Simulation summary

MoS₂Se₂W in Cm, No. 8 by HSE06@PBE → calculated E_g 1.2 eV [expt.: MoS2Se2W (alloy, P63/mmc): optical gap 1.74 eV (nanostructure, UV-Vis absorbance)]
PdZnAl₆ intermetallic in Pmmm, No. 47, uniaxial strain ∥ [100]: -3%, transverse dimensions constant by PBEsol → calculated E_g 0.0 eV